Simulation summary

compound	symmetry	case	functional	result	experiment
Mn2Al3Ge	C2	-	r²SCAN	ρ_calc 5.13 g/cm³; signed distance to the hull of all other phases (positive above) 88 meV atom⁻¹; energy of cohesion 3.67 eV/atom; electronic DOS g(E_F) 0.37 per eV per atom	-
MoTe2	R-3m	-	r2SCAN+rVV10	enthalpy of formation -0.30 eV/atom	MoTe2 (P21/m): formation enthalpy = -84 kJ/mol (powder, 298.15 K, quoted from O'Hare and Hope)
YTiRuO6	P2/c	-	HSE	atomic volume 12.1 A^3/atom	-
wurtzite MnS (10-10)	-	-	r2SCAN+rVV10	ionization potential 5.94 eV	-
chalcopyrite LiAlTe2	-	temperature: 300	Boltzmann equation in r2SCAN+rVV10	orientation-averaged phonon thermal conductivity at room temperature from r²SCAN Boltzmann transport calculations 6.24 W/m-K; lattice thermal conductivity along the least conductive direction at room temperature (dispersion-corrected r2SCAN) 5.60 W/m-K; max-to-min anisotropy ratio of the phonon thermal conductivity at room temperature from r²SCAN BTE calculations 1.34; mean relative spectral width of the phonon modes at room temperature from Boltzmann transport theory at the r²SCAN level 1.02 %; relative coherence contribution to the lattice thermal conductivity at room temperature (BTE, r2SCAN) 1.53 %	-
Y7In2CN4	P-3m1	-	r²SCAN	bulk elastic modulus 106 GPa	-
MgBeTe2	I-42d	-	r2SCAN+rVV10, from the elastic constants	polycrystalline longitudinal sound velocity 4.25 km s⁻¹; shear-wave speed in the polycrystal 2.29 km s⁻¹; Θ_D (elastic) 250 K	-
ordered GeSe0.5S0.5	P21/m	-	r2SCAN+D4	bulk elastic modulus 27 GPa	-
Rb3KLi2Fe2F12	R3m	-	r²SCAN	largest atomic magnetic moment 4.04 μB; saturation magnetization 0.00 T; min(E_non-FM) − E_FM -1 meV per magnetic atom	-
KNa2AlF6	R3	-	TASK	theoretical energy difference ΔE_g between the smallest direct and fundamental band gaps in TASK 0.02 eV	-
Cu2MgHfO4	P2/m	-	r²SCAN	enthalpy of formation -2.30 eV/atom	-
NaNiGa2Al4	P4/mmm	-	GGA-PBEsol	enthalpy of formation -0.24 eV/atom	-
Li2In2AlGe2As	Cmc21	-	r²SCAN	enthalpy of formation -0.31 eV/atom	-
ZnBeSe2	I-42d	-	HSE	theoretical smallest valence-to-conduction band separation at the same k-point 3.58 eV; theoretical E_gap with SO coupling 3.44 eV	-
Mo2C8O2NCl4	Amm2	wavelength: 633, thickness: 10	GGA-PBEsol	reflectivity difference ΔR between polarisations at λ = 633 nm 73 points	-
Cs3TlSiTe4	P-43n	(211) surface	r2SCAN+rVV10	surface energy σ 0.25 J m⁻²	-
Sc3TaO7	Cm	temperature: 300	HSE	lattice contribution to the thermal conductivity at room temperature, maximum over all directions (Boltzmann transport, HSE06) 4.80 W/m-K; Tr(κ_L)/3 of the isotope-pure crystal at room temperature from the phonon Boltzmann equation with HSE06 2.85 W/m-K; proportion of heat-carrying phonon scattering due to 4-phonon interactions at room temperature (Peierls-Boltzmann equation, HSE06 hybrid functional) 26.2 %; phonon MFP at 50% of cumulative κ_L at room temperature from the HSE06 Boltzmann transport equation 10.1 nm; κ_L along a at room temperature (HSE06, BTE) 1.75 W/m-K; HSE06 phonon thermal conductivity in the b direction at room temperature from Boltzmann transport theory 4.80 W/m-K	-
FeVF4	Cmmm	-	r2SCAN+U	atomic volume 12.3 A^3/atom	-
HfW2O8	P213	-	r²SCAN	optical permittivity ε_opt 3.31; lowest optical phonon frequency at Γ 39 cm⁻¹; highest Γ-point phonon frequency including LO–TO splitting 1042 cm⁻¹	-
CuPd4O5	C2/c	-	r2SCAN+U	atomic volume 12.2 A^3/atom	-
TaVB2	Amm2	-	r²SCAN	bulk elastic modulus 291 GPa	-
Ti4GaN2 (130)	Cmcm	-	r²SCAN	surface energy σ 1.82 J m⁻²	-
LaRuIrB2	F222	-	r²SCAN	magnetization M 0.00 μB per atom	-
Ba2LaTaO6	P21/c	-	HSE	magnetization M 0.00 μB per atom	-